First-principles data

rhombohedral O2Zr (R-3m, #166) by HSE06+D3(BJ) -> calculated smallest direct gap 5.794 eV; vs experimental value: O2Zr (monoclinic, P21/c): smallest direct gap 5.3 eV (electron energy loss spectroscopy)
cubic BaNi2O6Sr (Fm-3m, #225) by HSE12s -> calculated band gap 0.00 eV
cubic AlCGd3 (Pm-3m, #221) by HSE -> calculated band gap 0.00 eV
Sr2AuAs (Fm-3m), on the lattice of Ca2AuAs by HSE -> calculated band gap 0.66 eV
trigonal Ga2In2STe3 (P3m1, #156) by r2SCAN+D4 -> hole mass (harmonic mean over directions) 0.221 m_e
monoclinic Hg4MgSSeTe3 (Cm, #8) by GGA-PBEsol (remark: without LO-TO splitting) -> highest zone-center phonon frequency 307 cm-1
tetragonal S2SeTeZn4 (P-4m2, #115) by GGA-PBEsol (remark: doubtful) -> mean electronic relative permittivity 7.286, mean lattice thermal conductivity at 300 K 11.60 W/(m K), lattice thermal conductivity across the c axis at 300 K 12.84 W/(m K), lattice thermal conductivity along the c axis at 300 K 9.117 W/(m K), mean lattice thermal conductivity at 300 K with a single isotope of each element 12.07 W/(m K), long-wavelength refractive index (mean over directions) 2.699
Ga6N3PAs2 (P31m) by HSE -> lowest optical phonon at the zone centre (negative if imaginary) 82.83 cm⁻¹